Computed values

When the copper nickel phosphide CuNiP in No. 216 is calculated with HSE (remark: doubtful: it includes the strain energy of another functional's geometry), the formation energy is -0.21 eV per atom. We ran optB88-vdW on hexagonal GaPtMn in No. 194 and found that its formation energy is -0.40 eV per atom. When Ca4Mn4Sn3Ge in I4mm is calculated with GGA-PBEsol (remark: not the ground state), the formation energy is -0.24 eV per atom. When the hafnium tungsten nitride Hf2WN3 in No. 71 is calculated with r²SCAN, the formation energy is -1.23 eV per atom. We ran DFT-LDA on ordered Sr1.5Ca0.5Ga in No. 123 and found that its formation energy is -0.26 eV per atom. We ran MACE-MPA-0 (machine-learned potential) on the Ca-Sc-Ni-Al compound CaScNi2Al4 in No. 38 and found that its formation energy is -0.54 eV per atom. We ran r²SCAN on ordered MnCd0.5Hg0.5S1.5Se0.5 in No. 6 (remark: not the ground state) and found that its formation energy is -0.79 eV per atom. When the Rh-Pt compound RhPt in No. 166 is calculated with r²SCAN, the formation energy is -0.01 eV per atom. We ran BLYP on Li2Cu2TiS4 in I-42m and found that its formation energy is -1.13 eV per atom. When the titanium palladium silicide TiPd5Si4 in No. 123 is calculated with r2SCAN+D3(BJ)-ATM, the formation energy is -0.32 eV per atom. We ran r2SCAN+D4 on BiTeI in No. 12 (remark: doubtful: it includes the strain energy of another functional's geometry) and found that its formation energy is -0.49 eV per atom. In experiments on BiTeI (P3m1), the formation enthalpy is -82.58 kJ/mol (298 K, EMF data of Aliev and Babanly 2008). When SrCoO2 in P3121 is calculated with rev-vdW-DF2 (remark: doubtful: it includes the strain energy of another functional's geometry), the formation energy is -1.86 eV per atom. We ran PET-OMat-S (machine-learned potential) on the Ru-Ni-Al compound Ru2NiAl3 in No. 65 and found that its formation energy is -0.71 eV per atom. We ran GGA-PBEsol on Pt2SSe in P-4m2 and found that its formation energy is -0.34 eV per atom. When the sodium silver niobium oxide Na2AgNbO4 in No. 121 is calculated with GGA-PBEsol, the formation energy is -1.84 eV per atom. When the scandium hafnium cadmium carbide Sc2HfCdC in No. 123 is calculated with PET-OMAD-S (machine-learned potential), the formation energy is -0.52 eV per atom.